Computed values

| formula | symmetry | system | theory | remark | result | measured |
|---|---|---|---|---|---|---|
| VPtGa | #194 | - | PBEsol | not the ground state; doubtful | bulk modulus 207 GPa | - |
| monoclinic Rb₂TlCO₃F | P2₁/m | - | LDA | doubtful | hole mass (harmonic mean over directions) 4.180 m_e | - |
| Nb$_{3}$VPt$_{6}$Zn$_{2}$ | #107 | - | SevenNet-0 (machine-learned potential) | - | bulk modulus 189 GPa | - |
| Co$_{2}$Ga$_{3}$ | #164 | - | SevenNet-l3i5 (machine-learned potential) | - | formation energy -0.33 eV/atom | - |
| Mo | - | uniaxial strain ε = -3% along [001] | LAK | - | calculated band gap 0.00 eV | unstrained Mo (Im-3m): band gap 0 eV (a metal, no gap) |
| BaCaSi$_{4}$ | #20 | - | LDA (VWN) | - | density of states within about 0.4 eV of the Fermi level 0.243 states/eV per atom | - |
| ZrTaSi$_{2}$ | #26 | - | r2SCAN | - | density of states within about 0.4 eV of the Fermi level 0.420 states/eV per atom | - |
| SnSiO$_{4}$ | #82 | uniaxial ε_[100] = -3.6%, ε$_{⊥}$ = 0 | HSE06 | - | mean distance to the nearest neighbour 1.671 Å; shortest distance from O to its first shell of neighbours 1.619 Å; longest distance from O to its first shell of neighbours 1.622 Å | - |
| LiNiO2 | P21/c | - | PBEsol | - | net magnetic moment 0.25 μB/atom | - |
| In$_{3}$Ga$_{3}$As$_{2}$Bi$_{4}$ | #25 | - | PET-OMAD-S (machine-learned potential) | - | bulk modulus 43 GPa | - |
| ScNi$_{5}$ | #216 | - | HISS | - | volume 12.0 Å³/atom | ScNi5 (P6/mmm): volume 12.34 Å³/atom (diffraction) |
| Be$_{2}$SSe | #115 | uniaxial strain ε = -1.6% along [110] | r2SCAN | - | energy relative to the unstrained cell 1.488 meV/atom; uniaxial stress, positive in tension -1.808 GPa | - |
| In$_{5}$PSb$_{4}$ | #160 | ε$_{biax}$ = +1.5% in the (0001) plane | LDA | - | calculated band gap 0.00 eV | - |
| Cu$_{3}$Ni$_{3}$Sn$_{2}$ | #69 | - | r2SCAN | - | density of states within about 0.2 eV of the Fermi level 0.539 states/eV per atom | - |
| Cu$_{2}$GaBTe$_{2}$Se$_{2}$ | #5 | - | PBEsol | doubtful | static dielectric constant 14.1 | - |
| TaRuIrAl | #47 | - | PBEsol | - | transverse speed of sound in a polycrystal 2.700 km/s; elastic Debye temperature 368.1 K | - |
| RbBrF$_{2}$ | #194 | - | LDA | - | volume 24.5 Å³/atom | - |
| WV2C3 | Amm2 | - | PBEsol | - | resistivity times mean free path, ρλ (mean over directions) 9.172 10⁻¹⁶ Ω m²; Poisson's ratio (Hill average) 0.265; longitudinal speed of sound in a polycrystal 7.808 km/s; transverse speed of sound in a polycrystal 4.415 km/s; elastic Debye temperature 691.0 K | - |
| LaAuSn | #186 | ε$_{biax}$ = -2% in the (0001) plane | r2SCAN+D3(BJ) | - | energy relative to the unstrained cell 9.733 meV/atom; mean in-plane stress, positive in tension -3.038 GPa | - |
| Hf$_{3}$TiIn | #44 | - | TPSS | doubtful: it includes the strain energy of another functional's geometry | formation energy -0.07 eV/atom | - |
| Li$_{2}$TlPBr$_{6}$ | #148 | - | r2SCAN | - | mean electron effective mass 0.66 m_e | - |
| SrAl$_{2}$P$_{2}$ | #194 | - | evGW@r2SCAN | - | calculated band gap 0.93 eV | - |
| CaZn3O4 | R-3m | - | PBEsol | - | formation energy -1.75 eV/atom | - |
| Fe$_{2}$Co$_{3}$Sn | #164 | - | rSCAN | - | density of states within about 0.2 eV of the Fermi level 0.214 states/eV per atom; spin polarisation near the Fermi level 36.71 %; largest spin moment on one atom 3.134 μB | - |